| Formula | Symmetry | System | Functional | Volume [Å³ per atom] | measured |
|---|---|---|---|---|---|
| C12H12Eu2O16 | P-1 | - | r2SCAN+rVV10 | 10.2 | volume 10.53 Å³/atom (296 K, diffraction) |
| CsB5O6(OH)4·2H2O | C2/c, #15 | - | r2SCAN+rVV10 | 10.6 | volume 11.28 Å³/atom (diffraction) |
| Sn0.242Ti0.758Se2 | P-3m1, #164 | chemically disordered alloy | r2SCAN+rVV10 | 23.4 | - |
| HfO2 | P42/nmc | - | r2SCAN meta-GGA | 11.1 | HfO2 (P21/c): volume 11.53 Å³/atom (diffraction) |
| CaZn1.2Pt3.8 | P6/mmm, #191 | chemically disordered alloy | r2SCAN meta-GGA | 17.8 | - |
| Cu2Hg0.5Co0.5SnS4 | I-42m, #121 | chemically disordered alloy | r2SCAN meta-GGA | 20.3 | - |
| HfZrO4 | P21 | - | r2SCAN meta-GGA | 11.3 | - |
| Mg2Si | Pnma, #62 | - | r2SCAN meta-GGA | 19.6 | Mg2Si (Fm-3m): volume 21.34 Å³/atom (diffraction) |
| Si0.633Tc0.367C | F-43m, #216 | chemically disordered alloy | r2SCAN meta-GGA | 11.1 | - |
| Ti3Si0.714Ge0.286C2 | P6_3/mmc, #194 | chemically disordered alloy | r2SCAN meta-GGA | 12.1 | - |
| Mg2NF | I4_1/amd, #141 | - | r2SCAN meta-GGA | 10.9 | volume 11.00 Å³/atom (diffraction) |
| Fe0.75Y0.25Pd3 | Pm-3m | random alloy | r2SCAN meta-GGA | 15.1 | - |
| Zn3In2Cl8 | C2/m, #12 | - | r2SCAN+rVV10 | 27.7 | - |
| V0.5Rh0.5O2 | Pmma | random alloy | r2SCAN+U | 10.1 | - |
| Si2.25Fe0.75N4 | P63/m | random alloy | r2SCAN meta-GGA | 10.9 | - |
| CaSn0.625Zr0.375O3 | Pnma, #62 | chemically disordered alloy | r2SCAN meta-GGA | 12.6 | - |